crystal	symmetry	case	theory	remark	result	lab value
Nb5Si3B	P63/mcm	-	DFT-r2SCAN	-	lattice constant a 7.638 Å; lattice constant c 5.263 Å	-
zinc and vanadium co-doped AlN, rocksalt phase, at 8.33% and 4.17% of the cation sites, respectively	-	zero pressure, one Al42Zn4V2N48 SQS	r²SCAN+rVV10	not checked against measurements	lattice constant a 4.067 Å	-
TlPdLa	P-62m, No. 189	-	DFT-r2SCAN	-	lattice constant a 7.968 Å; lattice constant c 4.033 Å	a = 7.873, c = 4.027 Å
titanium-doped ZrO2 in the polar Pca2_1 phase, Ti on 6.25% of cation sites	-	(001) film, εxx = εyy = +1%, single SQS cell (Zr30Ti2O64)	DFT-PBEsol	not checked against measurements	lattice constant a 5.301 Å; lattice constant b 5.080 Å; lattice constant c 5.031 Å	-